crystal & space group & system & functional & remark & cell volume per atom [Å³/atom] & measured \\
\hline
orthorhombic Al4 As4 Ga1 P1 & Imm2, orthorhombic & at 6 GPa & DFT-PBEsol & - & 21 & - \\
CaLuRh2 & Cmmm & - & DFT-PBEsol & - & 19 & - \\
monoclinic Co3 Sc2 Ti1 & P2/m, monoclinic & - & MACE-MPA-0 (machine-learned potential) & - & 15 & - \\
tetragonal Mg2 Se1 Te1 & I$\bar{4}$2d, tetragonal & under biaxial strain of -1.5% in the (100) plane & PET-OMat-S (machine-learned potential) & - & 30 & - \\
PtRh & R-3m & - & DFT-r2SCAN & - & 15 & - \\
orthorhombic Al1 As4 B1 In2 & Amm2, orthorhombic & under biaxial strain of +1.5% in the (001) plane & DFT-r2SCAN & - & 23 & - \\
NbWSbP & Imm2 & - & DFT-HSE06 & - & 18 & - \\
rhombohedral Nb5 Zr2 & R$\bar{3}$m, rhombohedral & - & SevenNet-l3i5 (machine-learned potential) & doubtful: it relaxed to a cell whose proportions differ from the given one's by over 8% & 20 & - \\
monoclinic dicopper tin trisulfide & Cc, monoclinic & at 3 GPa & DFT-r2SCAN & - & 19 & Cu2SnS3 (Cc) at ambient pressure: volume 20.06 Å³/atom (293 K, diffraction) \\
PtSi4C4Sn & P3m1 & - & DFT-HSE06 & - & 13 & - \\
2H-SnS2 & P-3m1 & - & SCAN+rVV10 & - & 23 & - \\
Pt8Ni2ZnHg & I4/mmm & - & GAM & - & 15 & - \\
Mg2CdZn3Te6 & P3m1 & - & SCAN+rVV10 & - & 31 & - \\
hexagonal magnesium diboride & - & - & PET-OMAD-S (machine-learned potential) & - & 9 & volume 9.68 Å³/atom (diffraction) \\
Mg2YSi2 & P4/mmm & +1.6% biaxial strain in the (001) plane & DFT-r2SCAN & - & 21 & - \\
tetragonal P1 Sc1 Se1 & I4/mmm, tetragonal & - & DFT-PBEsol & - & 18 & - \\
zinc-blende CdSe & F-43m & -2.4% uniaxial strain along [111] & AM05 & - & 28 & unstrained CdSe (P63mc): volume 28.05 Å³/atom (diffraction) \\
cubic Ba2 Lu1 O6 P1 & Fm$\bar{3}$m, cubic & under biaxial strain of +0.8% in the (001) plane & r²SCAN+rVV10+SOC & - & 13 & - \\
rhombohedral Hf1 Na2 O6 S1 & R$\bar{3}$, rhombohedral & - & DFT-PBEsol & - & 10 & - \\
cubic Mo1 Re1 V2 & F$\bar{4}$3m, cubic & - & DFT-HSE06 & - & 14 & - \\
cubic Cr1 Cu1 Fe4 & F$\bar{4}$3m, cubic & - & HSEsol & - & 13 & - \\
monoclinic Ge4 Si1 Sn3 & Cm, monoclinic & at 1.5 GPa & PET-OMAD-S (machine-learned potential) & - & 26 & - \\
tetragonal Al6 Hf1 V1 & P4/mmm, tetragonal & - & PET-MAD-S 1.6 (machine-learned potential) & - & 16 & - \\
orthorhombic Mg1 O5 Sn1 Zn3 & Imm2, orthorhombic & - & HISS & - & 13 & - \\
monoclinic Ga1 In1 P2 & C2/m, monoclinic & - & DFT (LDA) & - & 22 & - \\
TaNb2Al9 & Fmmm & - & DFT-HSE06 & - & 16 & - \\
K5NaO2S & Cm & - & DFT-PBEsol & - & 28 & - \\
Zr3TiBi2P2 & P3m1 & - & rev-vdW-DF2 & - & 21 & - \\
LuTaS4 & C2/c & +1.5% uniaxial strain along [001] & optB88-vdW & - & 21 & - \\
trigonal Hf1 N3 Y2 & P$\bar{3}$m1, trigonal & - & PET-OMat-S (machine-learned potential) & - & 13 & - \\
trigonal C1 Ge2 Pb1 Si2 & P3m1, trigonal & - & HISS & - & 20 & - \\
cubic Al1 Cl6 Cs2 Li1 & Fm$\bar{3}$m, cubic & at 1 GPa & HSE12s & - & 25 & - \\